Calculated properties

HSE06+D3(BJ) gives a two-dimensional crystal of MoNbS2Se2 (#12) (number of layers: 1) a theoretical VBM–CBM gap of 0.00 eV. LDA gives the (10-10) surface of Mn3Ni (P63/mmc) (8.5 Å film) a vacuum work function of 4.76 eV. HSE06 predicts that La2PTe (#160) has a theoretical VBM–CBM gap of 0.00 eV. PBEsol predicts that the (11-20) facet of CrRbSe2 (#164) (film thickness 3.8 Å) has a net magnetic moment μ of 0.75 μB per atom. vdW-DF-cx gives the Cl_O defect (next to 1 Ni and 3 Sc) in NiSc4CaO8 (#160) (on 1 of 16 sublattice sites) a cell spin magnetic moment of 3 μ_B and a highest spin moment of any atom of 1.500 μ_B. r²SCAN predicts that the neutral O_i defect in Zn6AuNi (#123) (32-atom simulation cell, with respect to the elemental phases) (remark: doubtful: the cell's symmetry or starting geometry may have kept it from a lower structure) has a formation energy E_f of 0.23 eV. r²SCAN gives a (10-10) slab of Cu2YLiP2 (film thickness ~14 Å) a vacuum work function of 4.57 eV. PBEsol gives the (010) facet of ordered Sn0.2Ge0.8Te (#8) (film thickness 6.3 Å) a theoretical VBM–CBM gap of 0.33 eV. r2SCAN+D3(BJ)-ATM predicts that AgRh2Sc3 (#123) (remark: doubtful: the k-mesh, or the interpolation on it, may be too coarse) has a density of states within about 0.2 eV of the Fermi energy of 0.460 states/eV per atom. DD-r2SCANH gives the Cd_P defect in wurtzite-derived Mg2PN3 (x_Cd = 12.5%) a theoretical largest gap near E_F of 2.598 eV, a cell spin magnetic moment of 3 μ_B and a highest spin moment of any atom of 0.768 μ_B. In experiments on undoped Mg2PN3 (Cmc21), the band gap is 5.3 eV (powder, N K-edge X-ray emission and absorption spectroscopy). HSE12 predicts that the (110) surface of Zr3RuO (Cmcm) (6.3 Å film) has a theoretical VBM–CBM gap of 0.00 eV. PBEsol predicts that FeSc4Te (#15) has a compression modulus of 58 GPa. HSE06 gives TlFeBr3 (Pnma) an average volume per atom of 29.3 Å³/atom. r²SCAN predicts that V (#229) has a density of states within about 0.2 eV of the Fermi energy of 1.695 states/eV per atom and an average band velocity magnitude at E_F of 4.110 10⁵ m/s. r2SCAN-L predicts that ordered YGa0.75Al0.25 (#25) has a density of states within about 0.4 eV of the Fermi energy of 0.763 states/eV per atom. LDA predicts that the (100) facet of BaS3 (#41) (film thickness 3.4 Å) has an electron affinity (EA) of 3.40 eV. PBEsol gives CuScSe2 (#12) an E_form of -1.13 eV per atom. HSE06 predicts that the (001) facet of In2Ag4Au3 (#12) (film thickness 8.2 Å) (remark: doubtful: it includes the strain energy of another functional's geometry) has a surface energy per unit area of 0.97 J/m^2. HSE06 predicts that the neutral Vac_Ge defect (site 2 of 3) in PdRh3Sr2Ge4 (#115) (30-atom simulation cell, with respect to the elemental phases) (remark: doubtful: it includes the strain energy of another functional's geometry) has a formation energy E_f of 1.63 eV. r2SCAN+rVV10 gives CSiGe2 (Pmn21) (remark: doubtful: it includes the strain energy of another functional's geometry) an E_form of 0.32 eV per atom. LDA gives Ni2PtPdSi4 (#6) a density of states within about 0.4 eV of the Fermi energy of 0.302 states/eV per atom and a PtNiSi2–PdNiSi2 mixing energy (P21/m endmembers as reference) of 0.444 meV atom⁻¹. PBEsol gives ScSbTe3 (Pnma) a frequency of the lowest Γ-point optical mode (negative values denote imaginary frequencies) of 21.66 cm-1. HSE12s gives the (110) surface of CaMgYZn (P4mm) (10.1 Å film) a theoretical VBM–CBM gap of 0.00 eV. GW (G0W0@r2SCAN) gives the neutral Vac_F defect in CrBiF6 (#148) (32-atom supercell) a theoretical largest gap near E_F of 3.451 eV and a theoretical E_LUMO − E_HOMO of 3.451 eV. PET-OMat-S (machine-learned potential) predicts that a neutral Au-on-Sc antisite in ScPdAuAg (I-4m2) (32-atom cell, from the pure elements) has a formation energy E_f of 1.79 eV. HSE06+D3(BJ) predicts that the Ge_Si defect (next to 1 Si and 3 Te) in Si2Te2I (#2) (on 1 of 12 sublattice sites) (remark: doubtful: it includes the strain energy of another functional's geometry) has a substitution energy E_sub of 0.21 eV. vdW-DF2 gives hcp In (#194) a theoretical VBM–CBM gap of 0.00 eV. Measurements on In (phase not stated) find a band gap of 0 eV (a metal, no gap). MS-B86bl predicts that a (110) slab of RhFe2Ti (approx. thickness 8 Å, Os instead of the outermost Fe) has a net magnetic moment μ of 0.73 μB per atom. DD-r2SCANH predicts that the Se_In defect in thortveitite-type In2Si2O7 (on 1 of 6 sublattice sites) (remark: doubtful) has a theoretical largest gap near E_F of 3.873 eV. HSE06 predicts that the (100) surface of TiNi2Cu (Pmmn) (6.3 Å film) (remark: doubtful: it includes the strain energy of another functional's geometry) has a surface energy per unit area of 1.94 J/m^2. HSE06 predicts that a (100) slab of Ni3Rh (~8 Å thick ({0001} of the parent hexagonal lattice), outermost Ni replaced by Pd) has a vacuum work function of 5.09 eV. HSE06 gives the (11-20) facet of ordered Cd0.4Zn0.6S0.2Te0.8 (#160) (film thickness 6.5 Å) an average nearest-neighbor distance ⟨d_NN⟩ of 2.561 angstrom, a film thickness measured between the outermost atomic centers of 5.072 angstrom and a min. internuclear distance of 2.278 angstrom.